First-principles data

Q: What does r²SCAN+D4 give for a neutral F vacancy (site 1 of 3) in MgZn3F8 (space group Immm) (36-atom cell)?
A: The total spin moment per cell is 1 μB and the largest local spin magnetic moment μ_spin is 0.050 μB.

Q: What does LDA give for a (110) film of SrTe (about 9 Å thick)?
A: The electron affinity χ is 2.25 eV.

Q: What does rVV10 give for an atomically thin sheet of BrY (space group P-3m1) (1 layer)?
A: The enthalpy of formation is -1.32 eV/atom.

Task: estimate the HSE06 result for the neutral V_Al defect (site 2 of 2) in ordered In0.5Al0.5As (space group Ima2) (32-atom cell) (remark: doubtful).
Answer: total spin moment per cell 0.500 μB and largest local spin magnetic moment μ_spin 0.073 μB

Q: What does PW91 give for orthorhombic GePd?
A: The DOS within ~0.4 eV of EF is 0.300 states/eV per atom.

Q: What does r2SCAN give for ilmenite-type NaNbO3(10-11) surface (space group R-3) (13.4 Å film)?
A: The theoretical smallest direct gap is 4.385 eV.
In the lab, bulk NaNbO3 (Pbcm) shows a smallest direct gap of 4.45 eV (295 K, spectroscopic ellipsometry).

Q: What does TPSS give for ordered W0.75Mo0.25B2 (space group P3m1) (remark: doubtful: the average over energy may be far from the value at the Fermi level itself, and can even change the other way)?
A: The DOS within ~0.4 eV of EF is 0.275 states/eV per atom.

Q: What does PBE give for NiSbTe4 (space group P2/m)?
A: The a-axis length is 5.452 Å, the length of lattice vector b is 4.060 Å and the cell parameter along the c axis is 7.462 Å.